Computed values

cubic MnGa₄ [Im3̄m], Al on the Mn site (Al_Mn), 1/8 substitution; r²SCAN; density of states within about 0.4 eV of the Fermi level: 0.330 states/eV per atom; spin polarisation near the Fermi level: 2.98 %; largest spin moment on one atom: 2.116 μB
orthorhombic W₂MoAl [Ama2]; r²SCAN; lattice constant a: 4.984 Å; lattice constant b: 7.006 Å; lattice constant c: 7.005 Å
ScInTe3 [Cmc21]; r2SCAN+rVV10; hole mass (harmonic mean over directions): 0.402 m_e
monoclinic Pd₂As [Cc]; GGA-PBEsol; density of states within about 0.4 eV of the Fermi level: 0.351 states/eV per atom
tetragonal Sr₂Pt₃AuSi₄ [P4̄m2], neutral Au vacancy (V_Au), 40-atom simulation cell; r2SCAN+SOC; density of states within about 0.4 eV of the Fermi level: 0.417 states/eV per atom
monoclinic Lu₂Ge₂O₇ [C2/m], N on the O site (N_O) (site 3 of 3), 1/21 substitution; MACE-MPA-0 (machine-learned potential); substitution energy: 4.71 eV
Fe2AlGe [Fm-3m]; GGA-PBEsol; density of states within about 0.4 eV of the Fermi level: 0.873 states/eV per atom; largest spin moment on one atom: 0.000 μB; spin polarisation near the Fermi level: -1.50 %
orthorhombic Ta₂O₅ [Pmmn], Si on the O site (Si_O) (site 1 of 3), 5% Si doping; r²SCAN; lattice constant a: 3.804 Å; lattice constant b: 13.39 Å; lattice constant c: 3.902 Å; mean distance from the doped site to its 2 nearest neighbours: 2.052 Å; change in volume per atom: 2.751 %
RhCo2Ni3Al6 [Amm2], Pd substituting for Co (site 2 of 2), 1 in 4; WC; density of states within about 0.4 eV of the Fermi level: 0.508 states/eV per atom; spin polarisation near the Fermi level: 1.03 %; largest spin moment on one atom: 0.425 μB
La₃CoAl₃Si₂, film with its surfaces parallel to the (101̄0) planes, ~12 Å thick, indexed on the ordered crystal's axes; rMS-RPBEl; density of states within about 0.2 eV of the Fermi level: 0.546 states/eV per atom
monoclinic Al₂SeSTe [Cc]; GGA-PBEsol (remark: doubtful); hole mass (harmonic mean over directions): 1.788 m_e
cubic ordered Cd₀.₇₅Zn₀.₂₅Se [P4̄3m], In on the Zn site (In_Zn), 1/4 substitution; r²SCAN; substitution energy: 1.03 eV
tetragonal Zr₃Te [P4/mmm]; HISS; density of states within about 0.4 eV of the Fermi level: 0.603 states/eV per atom
Mg6SSe5 [C2/m], (010) surface, 17.2 Å film; HSE; mean distance to the nearest neighbour: 2.626 Å; distance between the film's outermost nuclei: 15.55 Å; shortest distance between two atoms: 2.466 Å
hexagonal Ta₄GaGeC₂ (112̄0) [P6̄m2], thickness t = 4.7 Å; r²SCAN; mean distance to the nearest neighbour: 2.242 Å; distance between the film's outermost nuclei: 3.668 Å; shortest distance between two atoms: 2.058 Å
trigonal MgAs₂O₆ (112̄0) [P3̄1m], thickness t = 9.6 Å; HSE; electron affinity: 4.80 eV
orthorhombic Ti₃AgCu₄ [Pmm2], neutral Cu antisite on the Ag site (Cu_Ag), 32-atom simulation cell; r²SCAN; density of states within about 0.4 eV of the Fermi level: 0.762 states/eV per atom
cubic Sr₂TiTaO₆ [Fm3̄m], neutral O vacancy (V_O), 30-atom simulation cell; r²SCAN; density of states within about 0.4 eV of the Fermi level: 0.282 states/eV per atom
L12 Ni₃Fe; r²SCAN; net magnetic moment: 1.33 μB/atom; vs measured: saturation moment per atom 1.183 μB (magnetic induction)
2H-ZnSe, C on the Se site (C_Se), 1/18 substitution; optPBE-vdW (remark: doubtful); net spin moment of the cell: 0.355 μB; largest spin moment on one atom: 0.072 μB
Ge3Te4 [C2/m], (001) surface, 12.4 Å film; GGA-PBEsol; work function: 4.79 eV
trigonal CoTeS [P3m1], free-standing 2D crystal, 4 ML; LDA; density of states within about 0.2 eV of the Fermi level: 0.582 states/eV per atom
rhombohedral ordered Mg₀.₈Cd₀.₂Te (112̄0) [R3m], thickness t = 4.6 Å; vdW-DF-C09; ionization energy: 5.88 eV
monoclinic Sn₂Ge₈S₂Te₇Se [Pm]; PET-OMat-S (machine-learned potential); bulk modulus: 30 GPa